DFT results

1. F4NiRa [Cmc21]: HSE06 calculated band gap 6.11 eV
2. AsCa2PZn [Cmc21]: r2SCAN calculated band gap 1.26 eV
3. Li3NpS6V2 [C2/m]: HSE06 calculated band gap 1.35 eV
4. Br4CrIn2 [I4/mmm]: HSE06 calculated band gap 0.15 eV
5. N2Sn [Pa-3]: HSE06 calculated band gap 2.35 eV
6. Al4AmO12Pr3 [C2]: HSE06 (remark: 4f levels left out) calculated band gap 2.90 eV
7. Au3InPd2 [Fddd]: r2SCAN calculated band gap 0.00 eV
8. BiInS3 [Ama2]: HSE06 calculated band gap 1.88 eV [experiment: BiInS3 (Pnma): band gap 1.3 eV (film, 500 nm, optical absorption)]
9. C10H8Br2CdCl2N2 [P21/c]: r2SCAN+rVV10 calculated band gap 3.78 eV
10. F4PmRb [Pnma]: HSE06 (remark: 4f levels left out) calculated band gap 9.16 eV
11. MgFeSi2O6 [C2/c]: HSE06 calculated band gap 3.47 eV
12. La3Pt8Sn3 [C2/m]: r2SCAN calculated band gap 0.00 eV
13. LaZnSbO [P4/nmm]: HSE06 calculated band gap 0.58 eV
14. Mg4Y [I4/m]: r2SCAN calculated band gap 0.00 eV
15. As2Ba4Bi5 [P2/m]: r2SCAN+rVV10 calculated band gap 0.00 eV
16. GeHf2 [I4/mcm]: r2SCAN calculated band gap 0.00 eV [experiment: band gap 0 eV (metallic, no gap)]
17. I6Na3Pu [C2]: HSE06 calculated band gap 2.96 eV
18. Ba2BiEuO6 [P-1]: HSE06 calculated band gap 3.39 eV
19. MgNiCo5O12 [P1]: r2SCAN+U+rVV10 calculated band gap 1.47 eV
20. C14H12MnNO3 [P-1]: HSE06 calculated band gap 3.87 eV
21. AsSSm [Pnma]: HSE06 (remark: 4f levels left out) calculated band gap 0.00 eV
22. CuInSTe [R3m]: HSE06 calculated band gap 0.00 eV
23. CoIn2La [Cmcm]: r2SCAN calculated band gap 0.00 eV
24. Br8KMn2Sn [P-3]: HSE06 calculated band gap 0.59 eV